First-principles data

At the HSE06+D3(BJ) level, an arsenic-for-nitrogen substitution (AsN) in monoclinic AgCNO (P2$_1$/m, no. 11) (on 1 of 8 sublattice sites) shows a calculated largest gap near E$_F$ of 3.713 eV and a calculated E$_{LUMO}$ − E$_{HOMO}$ of 3.713 eV.
According to GGA-PBEsol, an iron-for-cobalt substitution (FeCo) in orthorhombic CoO$_4$U (Imma, no. 74) (on 1 of 4 sublattice sites) has an energy of substitution of -0.72 eV.
At the GGA-PBEsol level, UFe2B6 (Immm) shows an a-axis length of 3.093 angstrom, a length of lattice vector b of 6.026 angstrom and a cell parameter along the c axis of 8.162 angstrom. When it is measured, a = 3.137, b = 6.181, c = 8.225 Å (single crystal, single-crystal X-ray diffraction, on the paper's own axes).
At the GGA-PBEsol level, a germanium-for-carbon substitution (GeC) in hexagonal AlC$_2$RuZr$_4$ (P$\bar{6}$m2, no. 187) (on 1 of 8 sublattice sites) shows an electronic density of states near the Fermi level (within about 0.4 eV) of 0.575 states/eV per atom.
At the r2SCAN meta-GGA level, Sr₄SbAsBr₂ (I4̄m2, tetragonal) shows an average volume per atom of 34.8 Å3/atom.
At the r2SCAN meta-GGA level, the (111) surface of Ir3Rh (Pm-3m) (8.8 Å film) shows a surface formation energy of 2.45 J/m².
At the SCAN level, La2Y3Bi4Sb (Imm2) (remark: doubtful: it includes the strain energy of another functional's geometry) shows an E$_{form}$ of -1.18 eV per atom.
At the optB86b-vdW level, a calcium-for-indium substitution (CaIn) in delafossite CuInO$_2$ (R$\bar{3}$m, no. 166) (on 1 of 7 sublattice sites) (remark: doubtful) shows a net magnetic moment of the simulation cell (spin only) of 0.000 μ_B and a largest atomic spin magnetic moment of 0.000 μ_B.